ordered Ga0.5Al0.5Te (R3m, #160) was studied in DFT-HSE06, where its calculated band gap equals 1.43 eV. ordered Zr0.5Ti0.5Se2 (P2/c, #13) was studied in r²SCAN+rVV10 (remark: without LO-TO splitting), where its highest zone-center phonon frequency equals 286 cm-1. Within DFT-r2SCAN, B2Ir2Ta (Cc, #9) is found to have a spin polarisation of the current, negative for the minority spin of 0.0 %, a lowest plasma frequency of any direction of 1.91 eV, a highest plasma frequency of any direction of 3.03 eV, a resistivity times mean free path of 23.5 10⁻¹⁶ Ω m², a resistivity times mean free path, along the best axis of 18.8 10⁻¹⁶ Ω m² and a resistivity times mean free path, along the worst axis of 42.1 10⁻¹⁶ Ω m². AgCsI2 (I-4m2, #119) (temperature: 300) was studied in PET-OMAD, anharmonic (SCPH), static frequency at 300 K (on a structure that the potential relaxed and DFT didn't), where its static frequency of the lowest optical mode at Γ at 300 K by SCPH in a learned potential equals 35 cm⁻¹. BeHLi2Sb (R3m, #160) was studied in DFT-HSE06, where its calculated band gap equals 1.99 eV. BaMgTe2 (R-3m, #166) was studied in r²SCAN+rVV10, where its net magnetic moment equals 0.00 μB/atom. L21 AlAu2Cu was studied in DFT-r2SCAN, where its spin polarisation of the current, negative for the minority spin equals 0.0 %, its lowest plasma frequency of any direction equals 9.00 eV, its highest plasma frequency of any direction equals 9.00 eV, its resistivity times mean free path equals 8.4 10⁻¹⁶ Ω m², its resistivity times mean free path, along the best axis equals 8.4 10⁻¹⁶ Ω m² and its resistivity times mean free path, along the worst axis equals 8.4 10⁻¹⁶ Ω m². Be2F8Th (I-4m2, #119) was studied in DFT-r2SCAN, where its net magnetic moment equals 0.00 μB/atom. Ag2PbBr4 (I4/mmm) (no spin) was studied in DFT-r2SCAN, where its calculated least direct gap equals 2.28 eV. Within DFT-r2SCAN, AsCaHMg (P3m1, #156) is found to have a formation energy of -0.86 eV/atom. TiN (P63/mmc) was studied in r²SCAN, harmonic, where its lowest optical phonon at Γ (negative if imaginary) by r2SCAN equals 116 cm⁻¹, its highest phonon at Γ without the LO shift by r2SCAN equals 594 cm⁻¹, its lowest phonon among the waves that double the cell (negative if imaginary) by r2SCAN equals 65 cm⁻¹, its most imaginary phonon (negative, or 0 if there is none) by r2SCAN equals 0 cm⁻¹, its top of the phonon spectrum by r2SCAN equals 614 cm⁻¹ and its mean phonon frequency by r2SCAN equals 397 cm⁻¹. Rb2Pt3S4 (Fmmm) was studied in DFT-HSE06, where its calculated band gap equals 2.37 eV. Within DFT-r2SCAN, LiNdO6Ti2 (Pmc21, #26) is found to have a strongest infrared line of 263 cm⁻¹, a strength of the strongest infrared line of 2010 km/mol per formula unit, a strength per volume of all the infrared lines of 138.77 km/mol per Å³, a share of the strongest infrared line in the strength of all of 13 % and a highest vibration at Γ, without the longitudinal shift of 816 cm⁻¹. Within a Pourbaix diagram (r²SCAN+rVV10, with tabulated energies of ions and oxides), In3Sr (I4/mcm, #140) (pH: 7) is found to have a driving force to decompose in water at pH 7 and 1.23 V of 4.86 eV per atom, a share of its atoms other than O and H that dissolve or leave as gas at pH 7 and 1.23 V of 25 % and a volume of the solids with oxygen that it turns into at pH 7 and 1.23 V, over its own of 1.7. Within r²SCAN+rVV10, In2Se3 (Cc, #9) is found to have a hole mass in the heaviest direction of 4.39 mₑ, a holes' distance to the next band at their edge of 0.20 eV, an electrons' least distance to the next band, among the states near their edge of 0.87 eV, a holes' least distance to the next band, among the states near their edge of 0.13 eV, a distance from the electrons' edge to the other spin's of 0.00 eV and a distance from the holes' edge to the other spin's of 0.00 eV. Within r²SCAN+rVV10, LaSeF (P63/mmc) is found to have a density of 6.26 g/cm³, an energy above competing phases of -23 meV/atom and a cohesive energy of 5.99 eV/atom. Within r²SCAN, of the electrons alone, at long wavelengths, RbNa3Mg4F12 (Im-3) is found to have a refractive index of 1.403 and a birefringence of 0.000. Li2NO2V (C2/c, #15) was studied in DFT-HSE06, where its calculated band gap equals 2.77 eV. Within DFT-r2SCAN, FNa3O3Se (R3m, #160) is found to have a volume of 13.2 Å³/atom. Within r²SCAN+rVV10, BiRhY (F-43m, #216) is found to have a volume of 24.0 Å³/atom. Within r²SCAN, with polar phonons by Feynman's polaron, α-BeO4S is found to have a mass of the electrons' large polaron of 0.813 mₑ. Within DFT-HSE06, Al2O6Te (P-31m, #162) is found to have a calculated band gap of 3.67 eV. chalcopyrite AlCuS2 (I-42d, #122) was studied in DFT-r2SCAN, where its electronic permittivity equals 6.00, its lowest optical vibration at Γ equals 82 cm⁻¹ and its highest vibration at Γ, with the longitudinal shift equals 492 cm⁻¹. Within DFT-r2SCAN, Pb2MoO5 (C2/m) is found to have an electronic permittivity of 4.53.